Comparing methods with experiment: direct gap

FeSb2 (Pnnm): expt.: 0.13 eV (smallest direct gap, marcasite, optical conductivity) | calculated: DFT-HSE06 1.20 eV
berndtite (SnS2) (P-3m1): expt.: 2.88 eV (smallest direct gap, CdI2 type, single crystal, forbidden direct transitions, optical absorption) | calculated: DFT-PBE 1.70 eV; DFT-HSE06 2.69 eV; GW (G₀W₀@LDA) 2.57 eV; DFT-r2SCAN 2.19 eV; PBE0 3.40 eV; DFT (LDA) 1.47 eV; DFT-PBEsol 1.60 eV; GW (G₀W₀@r2SCAN) 2.98 eV
WSe2 (P63/mmc): expt.: 1.69 eV (smallest direct gap, as the energy of the A exciton, extrapolated to 0 K, by reflectance contrast spectroscopy, on a flake 20 nm thick); 1.62 eV (smallest direct gap, spectroscopic ellipsometry) | calculated: HSE06+D3 2.12 eV; DFT-PBE 1.53 eV
BaZrN2 (P4/nmm): expt.: 1.99 eV (smallest direct gap, 298 K, diffuse reflectance) | calculated: DFT-PBE 1.08 eV; DFT-HSE06 2.07 eV; MGGAC 1.67 eV; GW (G₀W₀@r2SCAN) 2.03 eV; mTASK 1.99 eV; DFT-PBEsol 0.94 eV; DFT (LDA) 0.97 eV; DSH 2.36 eV